DFT results

Formula & Symmetry & System & Functional & Remark & Cell volume per atom [A^3/atom] & measured \\
\hline
TiNb3O8 & Immm & -2% biaxial strain parallel to (001) & r²SCAN & - & 11 & - \\
InGaSe2 & I222 & +2.4% biaxial strain parallel to (001) & r²SCAN & - & 27 & - \\
cubic CsCdCl3 & Pm-3m & +1% biaxial strain parallel to (001) & GGA-PBEsol & - & 29 & unstrained CsCdCl3 (Pm-3m): volume 28.12 Å³/atom (diffraction) \\
Ti6GaAs & P-6m2 & +1% biaxial strain parallel to (0001) & SevenNet-l3i5 (machine-learned potential) & - & 16 & - \\
InGaPAs & R3m & -0.75% axial strain in the [11-20] direction & GGA-PBE & - & 25 & - \\
Ag3CuCo2Sn2 & Amm2 & +1.5% axial strain in the [100] direction & CHGNet 0.3.0 (machine-learned potential) & - & 17 & - \\
Sn3Se4Te2 & P-3m1 & +2% biaxial strain in the (0001) plane & PBE+D3(BJ) & - & 27 & - \\
Ge2SiC & Pmm2 & +2% axial strain in the [010] direction & PET-MAD-S 1.6 (machine-learned potential) & doubtful: it relaxed to a cell whose proportions differ from the given one's by over 8% & 16 & - \\